compound & space group & case & expt. & functional & remark & result \\
\hline
NiMnF6 & R-3 & - & saturation moment per atom = 0.569 μB (LiSbF6 type, 4.2 K, magnetization vs 1/H) & BLYP & - & net spin moment 0.62 Bohr magnetons per atom \\
Al5C3N & P63mc & +0.5% axial strain in the [11-20] direction & unstrained Al5C3N (P63mc): volume = 11.22 Å³/atom (diffraction) & PET-OMAD-S (machine-learned potential) & - & volume 11.4 A^3/atom \\
CoCN2 & P63/mmc & -2% (0001) biaxial strain & - & r²SCAN & without LO-TO splitting & highest phonon wavenumber at q = 0 (without LO–TO splitting) 1991 1/cm \\
PdBa2 & I4/mmm & - & - & MACE-MPA-0 (machine-learned potential) & - & lowest optical phonon frequency at Γ (imaginary shown as negative) 32.34 1/cm \\